crystal & space group & case & measured & method & remark & volume [Å³ per atom] \\
\hline
trigonal Nb$_{3}$Co$_{2}$Cu intermetallic & P-3m1 & +2% uniaxial strain along [11-20] & - & HISS & - & 14.1 \\
monoclinic HfIn$_{5}$Pt$_{4}$ intermetallic & C2/m & - & - & DFT-HSE06 & - & 20.2 \\
orthorhombic FeCo$_{2}$In$_{2}$Ga$_{2}$ intermetallic & Fmmm & - & - & HISS & doubtful & 17.2 \\
ZrRuRhGa & F-43m & - & - & r2SCAN-L & - & 15.6 \\
rhombohedral HgInPTe & R3m & +3% biaxial strain in the (10-10) plane & - & DFT-HSE06 & - & 31.1 \\
rhombohedral cesium lithium bismuth bromide CsLi$_{2}$BiBr$_{6}$ & R-3 & +1% biaxial strain in the (10-10) plane & - & r2SCAN+D4 & - & 37.2 \\
rhombohedral Ga$_{2}$B$_{2}$P$_{3}$Sb & R3m & - & - & PET-OMAD-S (machine-learned potential) & - & 17.2 \\
rhombohedral ordered Cd$_{0.2}$Hg$_{0.4}$Zn$_{0.4}$Te & R3m & - & - & DFT-r2SCAN & - & 32.6 \\
cubic HfAu$_{2}$Al intermetallic & Fm-3m & - & - & DFT-PBEsol & - & 17.5 \\
cubic ScRhNiZn intermetallic & F-43m & - & - & LAK & - & 14.9 \\
tetragonal lithium nickel phosphide LiNi$_{2}$P$_{2}$ & I4/mmm & +4.5% biaxial strain in the (001) plane & unstrained LiNi2P2 (I4/mmm): volume = 13.04 Å³/atom (diffraction) & DFT-PBEsol & - & 13.3 \\
triclinic Mg$_{6}$SO$_{3}$Se$_{2}$ & P1 & at 6 GPa & - & PET-MAD-S 1.6 (machine-learned potential) & - & 14.8 \\
rhombohedral sodium lithium rhodium chloride Na$_{2}$LiRhCl$_{6}$ & R3 & +0.8% uniaxial strain along [0001] & - & DFT-PBEsol & - & 23.7 \\
orthorhombic zirconium tin carbide ZrSn$_{2}$C$_{3}$ & Imm2 & - & - & PBE0-1/3 & - & 16.0 \\
cubic gadolinium scandium oxide Gd$_{3}$ScO & Pm-3m & at 6 GPa & - & SevenNet-0 (machine-learned potential) & not the ground state & 22.2 \\
cubic Zr$_{6}$CuIn intermetallic & Pm-3 & - & - & PET-MAD-S 1.6 (machine-learned potential) & - & 21.3 \\